TaVO5 in Pnma, No. 62, Zr_Ta defect, 1/4 substitution | SCAN (remark: doubtful: it includes the strain energy of another functional's geometry) | substitution energy: 0.9 eV
La3LuZr4O14 in R-3m, No. 166 | SevenNet-l3i5 (machine-learned potential) | G_Hill: 79.57 GPa | Hill-averaged Young's modulus: 204.4 GPa | largest normal-mode wavenumber at the simulation cell's Brillouin-zone center: 729.8 cm-1
α-Pt2Si, Pt_Si× defect, cell size N_atoms = 24 | GGA-PBE | density of states within about 0.4 eV of the Fermi energy: 0.387 states/eV per atom
Cd2HgSeTe2 (010) in Imm2, No. 44, film 9.2 angstroms in thickness | GGA-PBE | electron affinity χ: 4.3 eV
Hf2ZrS3Se3, two-dimensional structure | GGA-PBEsol | electron affinity χ: 5.1 eV
TiSiO4 in C2, No. 5, Hf_Ti defect, 1/6 substitution | GGA-PBEsol | unit-cell parameter a: 5.616 Å | lattice parameter b: 9.728 Å | unit-cell edge length c: 9.104 Å | mean distance between the dopant and its 4 nearest neighbours: 1.928 Å | relative change in mean atomic volume: 1.103 %
SiTe2 in I-42d, (110) surface, 11.1 Å film | GGA-PBE | calculated bandgap: 1.0 eV
MoSeTe in Cm, No. 8 | PET-OMat-S+D3(BJ) (machine-learned potential) | G_Hill: 32.39 GPa | Hill-averaged Young's modulus: 81.05 GPa | isotropic Poisson ratio (VRH): 0.251
Cs2AgInCl6 double perovskite in Fm-3m | PBE+D3(BJ) | volume: 29 Å³/atom [expt.: volume = 28.68 Å³/atom (213 K, diffraction)]
InBi (110) in F-43m, No. 216, film 7.1 angstroms in thickness | GGA-PBEsol | mean nearest-neighbour distance: 2.910 Å | film thickness (nucleus to nucleus): 5.315 Å | closest atom–atom distance: 2.908 Å
hexagonal Na3Sb (0001), film 14.3 angstroms in thickness | GGA-PBE | calculated bandgap: 0.5 eV [expt.: bulk Na3Sb (α, P63/mmc): band gap = 1.1 eV]
Si6As5P, two-dimensional structure | DFT-LDA | formation energy per atom: 0.0 eV/atom
SnS2 in I4_1/amd, No. 141, Bi_Sn defect, 1/8 substitution | GGA-PBE | unit-cell parameter a: 7.498 Å | unit-cell edge length c: 10.64 Å | mean distance between the dopant and its 6 nearest neighbours: 2.758 Å | relative change in mean atomic volume: 2.010 %
RuIrGaAl (110) in P4mm, No. 99, film 8.5 angstroms in thickness | GGA-PBEsol | work function: 4.9 eV
ordered Si0.5Ge0.375Sn0.125 in P1, No. 1 | r²SCAN | unit-cell parameter a: 3.991 Å | lattice parameter b: 6.935 Å | unit-cell edge length c: 6.944 Å
PtAuSn8, (010) film, about 12 Å thick (on the ordered crystal's own axes), with Ga for the outermost Sn | GGA-PBE (remark: doubtful) | density of states within about 0.2 eV of the Fermi energy: 0.457 states/eV per atom